{"compound": "BeHg3SeTe3", "space_group": "R3m", "method": "PBEsol", "volume [Å3/atom]": 29.9}
{"compound": "ThSi2-type yttrium disilicide", "system": "+0.5% biaxial strain parallel to (001)", "method": "HISS", "volume [Å3/atom]": 19.0, "lab value": "unstrained YSi2 (P6/mmm): volume = 17.71 Å³/atom (diffraction)"}